3R-copper indium oxide was studied in r²SCAN+U, where its Raman shift of the strongest line above 50 cm⁻¹ equals 665 cm⁻¹, its scattering efficiency S of the strongest band at Raman shifts above 50 cm⁻¹ equals 59.0 10⁻⁹ per cm and steradian, its total Raman scattering efficiency above 50 cm⁻¹ (excluding LO modes) equals 73.8 10⁻⁹ per cm and steradian, its area of the most intense Raman band as a percentage of the total spectral area equals 80 % and its frequency of the highest optical mode at q = 0 neglecting LO–TO splitting equals 665 cm⁻¹. In experiments on it, the highest zone-centre phonon is 678 cm⁻¹ (3-layer polytype, powder, Raman).
BaPb3Dy2Ta2O12 (P2_1) was studied in r²SCAN, where its Raman shift of the strongest line above 50 cm⁻¹ equals 59 cm⁻¹, its scattering efficiency S of the strongest band at Raman shifts above 50 cm⁻¹ equals 110.5 10⁻⁹ per cm and steradian, its total Raman scattering efficiency above 50 cm⁻¹ (excluding LO modes) equals 1421.1 10⁻⁹ per cm and steradian, its area of the most intense Raman band as a percentage of the total spectral area equals 8 % and its frequency of the highest optical mode at q = 0 neglecting LO–TO splitting equals 799 cm⁻¹.
Within r²SCAN+rVV10, ScSiTe3 (R-3) (remark: with a line 80% as strong at 114 cm⁻¹) is found to have a Raman shift of the strongest line above 50 cm⁻¹ of 146 cm⁻¹.
InSbS4 (P2/m) was studied in r²SCAN+rVV10, where its Raman shift of the strongest line above 50 cm⁻¹ equals 313 cm⁻¹, its scattering efficiency S of the strongest band at Raman shifts above 50 cm⁻¹ equals 17350.6 10⁻⁹ per cm and steradian, its total Raman scattering efficiency above 50 cm⁻¹ (excluding LO modes) equals 29426.8 10⁻⁹ per cm and steradian, its area of the most intense Raman band as a percentage of the total spectral area equals 59 % and its frequency of the highest optical mode at q = 0 neglecting LO–TO splitting equals 341 cm⁻¹.
Cu3ScGa2O6 (P6_3/mcm) was studied in r²SCAN+U (remark: with a line 96% as strong at 377 cm⁻¹), where its Raman shift of the strongest line above 50 cm⁻¹ equals 526 cm⁻¹.
K2ThCl6 (P-62m) was studied in PBEsol (remark: with a line 81% as strong at 193 cm⁻¹), where its Raman shift of the strongest line above 50 cm⁻¹ equals 257 cm⁻¹.
ordered Ga0.25Al0.75As (P-43m) was studied in r²SCAN, where its Raman shift of the strongest line above 50 cm⁻¹ equals 243 cm⁻¹, its scattering efficiency S of the strongest band at Raman shifts above 50 cm⁻¹ equals 628.2 10⁻⁹ per cm and steradian, its total Raman scattering efficiency above 50 cm⁻¹ (excluding LO modes) equals 1606.6 10⁻⁹ per cm and steradian, its area of the most intense Raman band as a percentage of the total spectral area equals 39 % and its frequency of the highest optical mode at q = 0 neglecting LO–TO splitting equals 380 cm⁻¹.